Computed values

PBEsol predicts that hexagonal ZrMoN2 in P-6 has an electronic density of states near the Fermi level (within about 0.4 eV) of 0.201 states/eV per atom.
r²SCAN predicts that rhombohedral ordered Ba0.5Ca1.5Rh3Cu in R3m (lattice fixed to that of BaCa3Pt6Cu2) has an electronic density of states near the Fermi level (within about 0.4 eV) of 0.878 states/eV per atom.
HSE06 gives triclinic CoAg2Sb8 in P-1 (lattice fixed to that of CoNi2Sb8) an electronic density of states near the Fermi level (within about 0.4 eV) of 0.352 states/eV per atom.
WC gives Ti8C2N3 in C2/m (at 12 GPa) an electronic density of states near the Fermi level (within about 0.4 eV) of 0.492 states/eV per atom.
HSE06 gives monoclinic Zr3GeP in Cm (ordered Cm structure with 50% unlike-atom pairs) an electronic density of states near the Fermi level (within about 0.4 eV) of 0.479 states/eV per atom.
r²SCAN gives monoclinic IrAsO4 in C2/c an electronic density of states near the Fermi level (within about 0.4 eV) of 0.389 states/eV per atom.
HSE06+D3(BJ) predicts that triclinic C12H16NiO2Te8 in P-1 has an electronic density of states near the Fermi level (within about 0.4 eV) of 0.104 states/eV per atom.
PBEsol gives monoclinic Hf5Te6Se2 in C2/m an electronic density of states near the Fermi level (within about 0.4 eV) of 0.467 states/eV per atom.
r²SCAN gives monoclinic Sc6Zr3SO2 in C2/m (under +6.75% shear between [001] and [010]) an electronic density of states near the Fermi level (within about 0.4 eV) of 0.858 states/eV per atom, an elastic strain energy of 12.55 meV atom⁻¹ and a τ_shear of 3.085 GPa.
optB88-vdW gives monoclinic Ni5AuCu4Bi2 in Cm an electronic density of states near the Fermi level (within about 0.4 eV) of 0.613 states/eV per atom.
MS0 predicts that tetragonal LaCuSb2O7Cl in P4/mmm (at a pressure of 6 GPa) (remark: doubtful: the run may have ended in a false, metastable or unconverged electronic or spin state) has an electronic density of states near the Fermi level (within about 0.4 eV) of 0.206 states/eV per atom and a largest on-site spin moment of 0.000 μ_B.
N12 gives CoNiAu2Sn8 in Cmmm an electronic density of states near the Fermi level (within about 0.4 eV) of 0.491 states/eV per atom.
MN15-L gives trigonal Al3B3Sb4As2 in P3m1 (under biaxial strain of -2.4% in the (0001) plane) an electronic density of states near the Fermi level (within about 0.4 eV) of 0.117 states/eV per atom.
r²SCAN predicts that orthorhombic Hf11Ru in Immm (under biaxial strain of -1.2% in the (010) plane) has an electronic density of states near the Fermi level (within about 0.4 eV) of 0.963 states/eV per atom, an elastic strain energy of 2.078 meV atom⁻¹ and a direction-averaged in-plane stress σip (positive for tension) of -1.284 GPa.
r²SCAN predicts that UAu2 in Cmmm has an electronic density of states near the Fermi level (within about 0.4 eV) of 0.879 states/eV per atom and a largest on-site spin moment of 2.610 μ_B. As measured, UAu2 (P6/mmm) has an ordered moment of 1 μB (for U, 2 K, magnetometry and neutron diffraction).
LDA gives orthorhombic ordered Zr0.5Ti0.5Si in Pmm2 an electronic density of states near the Fermi level (within about 0.4 eV) of 0.594 states/eV per atom.
LDA gives rhombohedral ordered Sn0.5Ge0.5In2Se4 in R3m an electronic density of states near the Fermi level (within about 0.4 eV) of 0.281 states/eV per atom.
PBEsol predicts that monoclinic PtGeNiSi3 in Pm (lattice fixed to that of PtPdNiSi3) has an electronic density of states near the Fermi level (within about 0.4 eV) of 0.314 states/eV per atom.
LDA predicts that orthorhombic UGa in Cmmm (initial space group Cmcm) (remark: doubtful) has an electronic density of states near the Fermi level (within about 0.4 eV) of 2.021 states/eV per atom, a largest on-site spin moment of 0.614 μ_B and a relative energy vs. the Cmmm polymorph of 2.24 meV atom⁻¹.
PBEsol predicts that monoclinic pentavanadium octasulfide in C2/m has an electronic density of states near the Fermi level (within about 0.4 eV) of 0.675 states/eV per atom, a spin polarization P close to the Fermi level of 18.26 % and a largest on-site spin moment of 1.389 μ_B. Experiment gives it an ordered moment of 1.5 μB (for V, neutron diffraction).
HSE12s gives orthorhombic Ru4O5 in Cmcm an electronic density of states near the Fermi level (within about 0.4 eV) of 0.255 states/eV per atom.
HSE12s predicts that monoclinic Sc2IrNi2Pt in C2/m has an electronic density of states near the Fermi level (within about 0.4 eV) of 0.599 states/eV per atom.
MS0 gives orthorhombic TiVO4 in Pmmm an electronic density of states near the Fermi level (within about 0.4 eV) of 0.107 states/eV per atom, a spin polarization P close to the Fermi level of 98.90 % and a largest on-site spin moment of 1.075 μ_B.
r²SCAN predicts that trigonal W3Cr3C2N4 in P3m1 has an electronic density of states near the Fermi level (within about 0.4 eV) of 0.506 states/eV per atom, a spin polarization P close to the Fermi level of 36.77 % and a largest on-site spin moment of 2.631 μ_B.